Calculated properties

formula, space group, theory, remark, result, observed
tetragonal potassium tetrabromoplatinate(II), "P4/mmm, no. 123", r2SCAN, -, high-frequency dielectric constant ε_∞ (r2SCAN) 3.03, -
monoclinic KMn4O8, "C2/m, no. 12", HSE06, -, calculated electronic band gap 1.95 eV, -
tetragonal CaLa2Te4, "I-42d, no. 122", r²SCAN+rVV10, -, mean atomic volume 32.0 Å³/atom, -
rhombohedral Ag3BiS3, "R3c, no. 161", r²SCAN+D4, -, net spin moment 0.00 Bohr magnetons per atom, -
monoclinic CoSiF8, "C2/m, no. 12", r²SCAN+U, -, ΔH_f -2.49 eV atom⁻¹, -
tetragonal BaFeBr4, "P-421c, no. 114", r2SCAN, the magnetic order is undecided, net spin moment 0.00 Bohr magnetons per atom, -
rhombohedral LiNdTeS, "R-3m, no. 166", r2SCAN, -, ΔH_f -1.76 eV atom⁻¹, -
hexagonal UNi2, "P6/mmm, no. 191", r2SCAN, -, ΔH_f -0.12 eV atom⁻¹, "UNi2 (P63/mmc): formation enthalpy = -113.7 kJ/mol (295 K, solution calorimetry in liquid aluminium)"